DFT results

Q: What does DFT (r2SCAN) give for LiZnTiVN4 [No. 82]?
A: The net spin moment is 0.00 Bohr magnetons per atom.

Q: What does hybrid DFT (HSE06) give for ZrN [P63/mmc]?
A: The mean atomic volume is 11.9 Å3/atom.
As measured, ZrN (Fm-3m) has a volume of 11.99 Å³/atom (diffraction).

Q: What does G0W0@HSE06 with spin-orbit coupling give for ordered InSb0.5As0.5 [No. 115] (start: HSE06)?
A: The energy margin of the class assignment at the G0W0 level is 0.29 eV and the signed inversion gap at the G0W0 level (negative when bands are inverted) is 0.29 eV.

Task: estimate the a calculation of effective masses (r2SCAN on HSE06's structure, without spin-orbit coupling) result for Li2AuPO4 [No. 31].
Answer: conduction-band density of states effective mass 0.74 mₑ, m*_DOS,h 3.84 mₑ, mean hole effective mass mh* 1.72 mₑ, minimum CB to CB+1 separation ΔE_min around the CBM 1.36 eV, lightest principal electron mass 0.26 mₑ and effective electron mass mn* in the direction of largest mass 1.25 mₑ

Q: What does r2SCAN with the gap of HSE06, with independent particles give for LiAgSb2Se4 [No. 11]?
A: The max. principal RI (λ = 1550 nm) is 3.45.

Q: What does DFT (r2SCAN) give for ZnSc9N10 [No. 164]?
A: The mass density is 4.30 g/cc, the energy above the convex hull of competing phases is 107 meV/atom, the cohesive energy is 6.14 eV/atom and the D(EF) is 0.22 per eV per atom.

Q: What does isotropic Eliashberg theory in r2SCAN give for HfZrN2 [P4/mmm]?
A: The isotropic Migdal–Eliashberg critical temperature is 12.9 K.

Q: What does r2SCAN's bands fitted to HSE06's (with spin-orbit coupling) give for AgScSe2 [P3m1] (temperature: 900, bands: hse06, carriers: electrons, doping: 19)?
A: The electronic band gap used (HSE06 hybrid functional, spin-orbit effects included) is 1.92 eV.

Q: What does r2SCAN, harmonic give for CaC6 [No. 191]?
A: The r2SCAN-calculated lowest optical vibrational frequency at Γ (minus sign for imaginary modes) is 139 cm-1, the r2SCAN wavenumber of the highest optical mode at Γ excluding the non-analytical term is 1443 cm-1, the lowest cell-doubling phonon frequency (r2SCAN, negative if imaginary) is 62 cm-1, the frequency of the leading phonon instability in r²SCAN (negative, 0 if no mode is unstable) is 0 cm-1, the max. phonon freq. (r2SCAN) is 1460 cm-1 and the average phonon frequency (r2SCAN) is 743 cm-1.
In experiments on CaC6 (stage-1 graphite intercalation compound, R-3m), the highest zone-centre phonon is 1511 cm⁻¹ (Raman scattering).

Q: What does r2SCAN+rVV10 give for the (213) surface plane of InSn2Br5 [No. 140]?
A: The surface energy γ is 0.24 J m-2.

Q: What does DFT (r2SCAN) give for TaMo3 [Imma]?
A: The mass density is 12.05 g/cc, the energy above the convex hull of competing phases is 1 meV/atom, the cohesive energy is 6.35 eV/atom and the D(EF) is 0.40 per eV per atom.

Q: What does DFT (r2SCAN) give for VAg4Au4 [No. 139]?
A: The shear modulus G is 25 GPa and the Young's modulus is 71 GPa.

Task: estimate the DFT (r2SCAN) result for SrMgZnTeO6 [P-3].
Answer: B0 102 GPa

Q: What does r2SCAN+rVV10 give for Ba3P [No. 193]?
A: The transport spin polarization (negative if minority spins dominate) is -49 %, the rms electron velocity at the Fermi level is 2.64 10⁵ m/s, the min. plasma freq. over all directions is 0.91 eV, the ρλ product is 54.4 10⁻¹⁶ Ω m², the ρλ along the best axis is 41.4 10⁻¹⁶ Ω m² and the ρ0λ along the worst transport axis is 147.9 10⁻¹⁶ Ω m².

Q: What does r2SCAN+rVV10 give for BeAlAsSe [No. 31]?
A: The mass density is 3.96 g/cc and the cohesive energy is 4.07 eV/atom.

Task: estimate the DFT (r2SCAN) result for Y4NbN5 [No. 12].
Answer: E_f -1.78 eV/atom

Task: estimate the DFT (r2SCAN) result for the (20-21) surface plane of CaHf3B8 [No. 191].
Answer: E_vac − EF 3.81 eV

Task: estimate the hybrid DFT (HSE06) result for In2SnO5 [No. 62].
Answer: E_f -1.57 eV/atom

Task: estimate the DFT (r2SCAN) result for ScCoSi [No. 62].
Answer: largest site-resolved magnetic moment 0.62 μB, spontaneous magnetization 0.00 T, magnitude of the spin polarization at the Fermi level 0.00 % and ferromagnetic stabilization energy relative to the lowest competing magnetic order -8 meV per magnetic atom

Q: What does DFT (PBEsol) give for Co3RuGa4 [No. 139]?
A: The B0 is 207 GPa.

Q: What does DFT (r2SCAN) give for Ca2N [No. 166] (spin-orbit: if heavy)?
A: The phonon-limited resistivity at 300 K along the most conductive direction (r2SCAN, with any spin-orbit correction) is 6.65 μΩ-cm, the resistivity anisotropy ρ_max/ρ_min (r2SCAN, with any spin-orbit correction) is 21.10, the Ziman resistivity ρe-ph at T = 77 K (r²SCAN plus SOC correction, if any) is 0.86 μΩ-cm, the d ln ρe-ph/dT at T = 300 K (r2SCAN, SOC-corrected where applicable) is 0.411 % per K, the Drude scattering time τ at 300 K is 63.1 fs and the unscreened plasma frequency ωp from the r²SCAN functional is 2.82 eV.
Measurements on it find a plasma energy of 2.78 eV (Drude-Lorentz fit to reflectivity).

Task: estimate the DFT (r2SCAN) result for BaNi4F12 [No. 204].
Answer: theoretical VBM–CBM gap 0.00 eV

Task: estimate the r2SCAN+rVV10 result for Pb4HfS6 [R-3c].
Answer: net spin moment 0.00 Bohr magnetons per atom

Q: What does DFT (r2SCAN) give for KNa4Ca4(AsO4)4F [P1]?
A: The shear modulus G is 35 GPa and the Young's modulus is 90 GPa.